Compound; Space group; System; Theory; Remark; Result; lab value
Sn4Ge2STe5; P3m1; -; HSE12s; -; "theoretical largest spacing between adjacent energy levels near the Fermi level 0.391 eV; theoretical energy of the lowest unoccupied state relative to the highest occupied state 0.391 eV"; -
scheelite-type YVO4; I41/a; nickel-on-vanadium substitution (Ni_V), 10% Ni; HSE06; doubtful: the cells may be in different spin or electronic states, so their differences needn't come from the stated change; "theoretical largest spacing between adjacent energy levels near the Fermi level 1.439 eV; theoretical energy of the lowest unoccupied state relative to the highest occupied state 1.024 eV; cell spin magnetic moment 3 Bohr magnetons; largest local spin magnetic moment μ_spin 1.551 Bohr magnetons"; undoped YVO4 (I41/amd): band gap 3.78 eV (optical absorption)
Ga5Al3As8 (gallium aluminum arsenide); R3m; beryllium-on-aluminum substitution (Be_Al) (site 2 of 3), 1 in 9; HSE06; -; "theoretical largest spacing between adjacent energy levels near the Fermi level 1.582 eV; theoretical energy of the lowest unoccupied state relative to the highest occupied state 0.000 eV"; -
Al2CO; I-42d; neutral interstitial helium (He_i), 32-atom cell; N12-SX; -; "theoretical largest spacing between adjacent energy levels near the Fermi level 2.760 eV; theoretical energy of the lowest unoccupied state relative to the highest occupied state 2.760 eV"; -
RbBeCl3 (rubidium beryllium chloride); C2/m; -; HSE06; -; "theoretical largest spacing between adjacent energy levels near the Fermi level 6.876 eV; theoretical energy of the lowest unoccupied state relative to the highest occupied state 6.876 eV"; -
LaAgSeTe; R-3m; neutral interstitial selenium (Se_i), 32-atom cell; HSE06; -; "theoretical largest spacing between adjacent energy levels near the Fermi level 1.731 eV; theoretical energy of the lowest unoccupied state relative to the highest occupied state 1.731 eV"; -
NaGeBiTe3; P3m1; neutral Ge interstitial, 24-atom cell; HSE06; -; "theoretical largest spacing between adjacent energy levels near the Fermi level 0.447 eV; theoretical energy of the lowest unoccupied state relative to the highest occupied state 0.000 eV"; -
tetragonal SrTiO3; I4/mcm; lead-on-strontium substitution (Pb_Sr), 1 in 8; r2SCAN; -; "theoretical largest spacing between adjacent energy levels near the Fermi level 2.327 eV; theoretical energy of the lowest unoccupied state relative to the highest occupied state 2.327 eV"; SrTiO3 (perovskite, I4/mcm): band gap 3.25 eV (single crystal, 8 K, time-gated photoluminescence)
CsSnGaF6 (cesium tin gallium fluoride); P1; neutral interstitial fluorine (F_i), 27-atom cell; HSE06; -; "theoretical largest spacing between adjacent energy levels near the Fermi level 2.667 eV; theoretical energy of the lowest unoccupied state relative to the highest occupied state 1.692 eV; cell spin magnetic moment 1 Bohr magnetons"; -
CdAl4P4Se; R3m; sulfur-on-selenium substitution (S_Se), 1 in 4; vdW-DF2; -; "theoretical largest spacing between adjacent energy levels near the Fermi level 1.851 eV; theoretical energy of the lowest unoccupied state relative to the highest occupied state 1.851 eV"; -
InGa3Al2N6 (indium gallium aluminum nitride); P2; neutral indium antisite on the gallium site (In_Ga) (site 1 of 2), 24-atom cell; r2SCAN-L; -; "theoretical largest spacing between adjacent energy levels near the Fermi level 1.823 eV; theoretical energy of the lowest unoccupied state relative to the highest occupied state 1.823 eV"; -
GaPSSe3; P1; tellurium-on-sulfur substitution (Te_S), 1 in 6; PBEsol; -; "theoretical largest spacing between adjacent energy levels near the Fermi level 1.166 eV; theoretical energy of the lowest unoccupied state relative to the highest occupied state 1.166 eV"; -
Cd3ZnS2Se2; Cmm2; -; CAM-B3LYP; -; "theoretical largest spacing between adjacent energy levels near the Fermi level 4.380 eV; theoretical energy of the lowest unoccupied state relative to the highest occupied state 4.380 eV"; -
CdSnAsSb; Cc; magnesium-on-cadmium substitution (Mg_Cd), 1 in 8; HISS; -; "theoretical largest spacing between adjacent energy levels near the Fermi level 0.623 eV; theoretical energy of the lowest unoccupied state relative to the highest occupied state 0.623 eV"; -
SnSe (tin selenide); I4/m; bismuth-on-tin substitution (Bi_Sn), 1 in 12; HSE06; -; "theoretical largest spacing between adjacent energy levels near the Fermi level 1.331 eV; theoretical energy of the lowest unoccupied state relative to the highest occupied state 0.000 eV"; undoped SnSe (Pnma): band gap 0.9 eV (approximate)
GeSi4; I-4m2; carbon-on-germanium substitution (C_Ge), 1 in 10; r2SCAN+rVV10; -; "theoretical largest spacing between adjacent energy levels near the Fermi level 0.629 eV; theoretical energy of the lowest unoccupied state relative to the highest occupied state 0.629 eV"; Si0.8Ge0.2 (alloy, amorphous): optical gap 1.62 eV (film, hydrogenated (a-Si1-xGex:H), glow discharge)